DFT results

DFT-HSE06 gives delafossite CuGaO2 a calculated band gap of 2.44 eV. Measurements on it find a band gap of 2.55 eV (powder, optical absorption). revPBE gives ordered CdSe0.5Te0.5 (space group P-4m2, No. 115) a calculated band gap of 0.47 eV. DFT-r2SCAN gives spinel CdCr2Se4 a maximum site-projected spin moment of 2.896 μB. DFT-r2SCAN gives ordered Sn0.25Si0.75O2 (space group P1, No. 1) (on the lattice of Si3GeO8) (remark: doubtful) a directional harmonic mean hole mass ⟨1/mh*⟩⁻¹ of 3.622 m₀. DFT-PBEsol gives Al5 Cu1 Mo1 Ta1 (space group P4/mmm, No. 123) (-3% biaxial strain in the (001) plane, other dimensions held) a density of electronic states g(E) within roughly 0.2 eV on either side of the Fermi level of 0.336 states/eV per atom, a strain energy Es of 34.56 meV per atom and an average in-plane normal stress (+ tensile, − compressive) of -13.32 GPa. DFT-HSE06 gives rock-salt NdTe a maximum site-projected spin moment of 3.174 μB. Measurements on it find an ordered moment of 1.1 μB (cubic, for Nd, 4.2 K). DFT-PBEsol predicts that SrCaHf2O6 (space group Pmm2) has a calculated density of 7.048 g/cm3, an average nearest-neighbor distance of 2.112 Å, a unit cell dimension a of 4.071 Å, a lattice parameter b of 5.743 Å, a lattice parameter c of 5.852 Å and a mean distance d_avg of the 12 nearest atoms from the Sr site of 2.903 Å. SCAN predicts that Nb (at 4 GPa) has a mean atomic volume of 17.4 Å³/atom. Experimentally, Nb (Im-3m) at ambient pressure has a volume of 18.07 Å³/atom (diffraction). PBE0@PBE gives ordered MoS0.25Se1.75 (space group Cm, No. 8) (at 3 GPa) a calculated band gap of 1.60 eV. DFT-PBE predicts that Ge1 W1 (space group P213, No. 198) (on the lattice of RuGe) has an average nearest-neighbor distance of 2.468 Å and a mean distance d_avg of the 13 nearest atoms from the W site of 2.799 Å. PET-MAD-S 1.6 (machine-learned potential) gives cubic BaTiO3 a mean atomic volume of 12.7 Å³/atom. Experimentally, BaTiO3 (Pm-3m) has a volume of 12.86 Å³/atom (diffraction). vdW-DF2 gives O3 Si1 Zn1 (space group Imm2, No. 44) (started as Cm) (remark: doubtful: it includes the strain energy of another functional's geometry) a ΔHf of -2.11 eV per atom. As measured, O3 Si1 Zn1 (phase not stated) has a formation enthalpy of -1262 kJ/mol. LDA+U predicts that dolomite CaMgC2O6 (space group R-3, No. 148) has a mean atomic volume of 10.2 Å³/atom. Experiment gives it a volume of 10.69 Å³/atom (diffraction). DFT-PBE predicts that As2 Cu2 O7 (space group C2/m, No. 12) has a mean atomic volume of 13.3 Å³/atom. As measured, As2 Cu2 O7 (C2/c) has a volume of 12.40 Å³/atom (293 K, diffraction). GFN1-xTB (tight binding) predicts that Ge1 N4 Si2 (space group Pm, No. 6) (+3% biaxial strain in the (001) plane) has a mean atomic volume of 12.2 Å³/atom. DFT-r2SCAN predicts that As6 In7 P1 (space group R3, No. 146) has a unit cell dimension a of 11.37 Å, a lattice parameter c of 10.53 Å, a calculated density of 5.426 g/cm3 and an average nearest-neighbor distance of 2.615 Å. DFT (LDA) predicts that In1 Te1 (space group P63/mmc, No. 194) (-0.8% uniaxial strain along [11-20]) has a frequency of the lowest Γ-point optical mode (negative values denote imaginary frequencies) of 18.64 cm^-1. DFT-PBE predicts that Cd1 Mg1 Se3 Zn1 (space group P3m1, No. 156) (remark: doubtful) has a relative permittivity εr (electronic contribution, averaged over directions) of 6.460 and an orientationally averaged refractive index in the long-wavelength limit of 2.542. DFT-r2SCAN predicts that TaNbCN (space group Cm) (+2.4% uniaxial strain along [100]) has a density of electronic states g(E) within roughly 0.2 eV on either side of the Fermi level of 0.523 states/eV per atom and an average Fermi velocity of 3.387 10⁵ m/s. DFT-PBE gives ordered CdS0.5Se0.375Te0.125 (space group Pm, No. 6) (-1% uniaxial strain along [001]) (remark: doubtful: the gap is so narrow that the bands may be inverted) an electron band mass of 0.07 m₀. PW91 predicts that Ga6NP5 (space group C222) (+2.4% biaxial strain in the (001) plane, other dimensions held) has an electron band mass of 0.07 m₀. DFT-HSE06 gives cubic CsGeI3 (space group Pm-3m, No. 221) a calculated band gap of 0.57 eV. Measurements on CsGeI3 (perovskite) find a band gap of 1.6 eV. DFT-PBE predicts that TaVS5 (space group I4mm) has a density of electronic states g(E) within roughly 0.2 eV on either side of the Fermi level of 0.573 states/eV per atom. HSE03 gives a 2D slab of Mo1 O5 V1 (remark: doubtful) a magnetization M of 0.14 μ_B/atom. PBEsol0 predicts that ordered Sn0.25Ge0.75S0.5Se0.5 (space group Pm, No. 6) (+1.2% uniaxial strain along [010]) has a calculated direct gap Eg,dir of 2.113 eV. DFT-r2SCAN predicts that Ag12 Sb1 Sn3 (space group Pmm2, No. 25) (-4.5% uniaxial strain along [100]) has a unit cell dimension a of 4.584 Å, a lattice parameter b of 6.207 Å, a lattice parameter c of 10.59 Å, a calculated density of 9.770 g/cm3, an average nearest-neighbor distance of 2.886 Å and a min. Ag–1NN distance of 2.867 Å. PBE+D3(BJ) predicts that B5 N6 Sc1 (space group R32, No. 155) (at 0.5 GPa) has a change in cell volume of -1.600 %. DFT-PBE gives ordered Mg0.5Zn0.5In2O4 (space group F-43m, No. 216) an isotropic Poisson ratio (VRH) of 0.308, an isotropic aggregate VP of 5.891 km/s, a speed of sound (shear waves, polycrystal) of 3.100 km/s and a ΘD (elastic) of 436.1 K. rigid-ion Morse (force field) predicts that B4 MgO (-0.8% uniaxial strain along [1-100]) (remark: without LO-TO splitting) has a top zone-centre optical mode of 613 cm^-1. Experimentally, unstrained MgO (rocksalt, Fm-3m) has a highest zone-centre phonon of 396 cm⁻¹ (single crystal, 300 K, infrared spectroscopic ellipsometry). PET-MAD-S 1.6 (machine-learned potential) predicts that rock-salt ZrC (space group Fm-3m) (at 5 GPa) (remark: without LO-TO splitting) has a top zone-centre optical mode of 411 cm^-1. Experiment gives ZrC (Fm-3m) at ambient pressure a zone-centre TO phonon of 13 THz, or 434 cm⁻¹ (zone-centre optical mode, TO and LO not distinguished). PET-MAD-S 1.6 (machine-learned potential) predicts that As1 Nb5 P5 Ta1 (space group Cm, No. 8) has a mean atomic volume of 16.2 Å³/atom. PET-OMAD-S (machine-learned potential) predicts that Ag3CuI4 (space group R-3m) has a frequency of the lowest Γ-point optical mode (negative values denote imaginary frequencies) of 16.16 cm^-1.